Computed values

compound	space group	system	measured	method	computed band gap [eV]
Mg₈Cd₁₅Zn₈PtO₃₂	C2/m	-	-	r2SCANh	1.04
MgCd₃Te₄	I4̄2m	-	-	G0W0 with spin-orbit coupling	2.09
AuIn17Sb6S36	Pm	-	-	HSEsol	1.69
GeSi₇	I2₁3	-	-	DFT-HSE06	1.10
KCuHfTe₂S	Cmcm	-	-	DFT-HSE06	0.54
vysotskite (PdS)	-	start: HSE06	band gap 1.6 eV	GW (G0W0@HSE06)	1.04
NiAs₂O₆	P4₂/mnm	-	-	DFT-HSE06	2.38
Cs₁₀ICl₉	P4/mmm	-	-	evGW0	6.53
Cd₂Sn₃O₈	P4₃32	-	-	DFT-HSE06	3.13
thortveitite (Sc2Si2O7)	C2/m	-	-	DFT-HSE06	6.39
AgTaWO6	R3	-	-	DFT-HSE06	3.34
Li₁₇In₂₁O₄₀	Cm	-	-	DFT-r2SCAN	2.25
1:2 ordered perovskite Ba₃ZnTa₂O₉	-	-	-	DFT-r2SCAN	3.99
Ba₃Si₄Se	Pnma	-	-	DFT-HSE06	1.83
B₂O₃	Ia3̄	-	B2O3 (amorphous): optical gap 7.2 eV (UV absorption edge)	DFT-r2SCAN	5.96
AgAlSeS	Pna2₁	-	-	DFT-HSE06	2.87
HfAu₈	P3̄1m	-	-	revTPSS	0.00
Ti₃Sn₂B₄	P3̄m1	-	-	DFT-r2SCAN	0.00
Ag₂CdGeS₄	I4̄	-	Ag2CdGeS4 (orthorhombic, Pna2_1, Pna21): band gap 2.32 eV	DFT-HSE06	1.97
Ta₅Ge₄	I4/m	-	-	DFT-r2SCAN	0.00
K2AlNbO5	Ima2	no spin	-	DFT-r2SCAN	3.46
B16C9N13	P-3	-	-	DFT-HSE06	1.89
KSc₄O₆	P2₁/m	-	-	DFT-r2SCAN	0.00
Y₅Ni₁₀Cu₂	Imm2	spin-restricted	-	DFT-r2SCAN	0.00
ZnAl₂SiN₄	Pmn2₁	-	-	DFT-HSE06	5.25
ZnGa₂Se₂S₂	C2	-	-	r2SCAN+rVV10	2.17
Ga₃AlN₄	I4̄2m	-	Al0.25Ga0.75N (alloy, amorphous): optical gap 4.1 eV (film, from transmission cutoff near 300 nm, UV-visible transmission)	DFT-r2SCAN	2.80
NiP2	Pnnm	-	NiP2 (C2/c): optical gap 0.73 eV (300 K, direct)	DFT-HSE06	0.00
Li₄Ba₆Sr₆Ag₂Sc₆Hf₃O₂₄Te₆	F222	-	-	DFT-HSE06	3.02
Mg₃HgTe₈	R3̄	-	-	DFT-HSE06	0.56
RbMgBi	P4/nmm	-	-	HSE06 with spin-orbit coupling	0.25
cubic antiperovskite Mg₃SbN	-	-	Mg3SbN (Pm-3m): smallest direct gap 1.3 eV (film, 295 K, optical absorption onset)	DFT-HSE06	1.42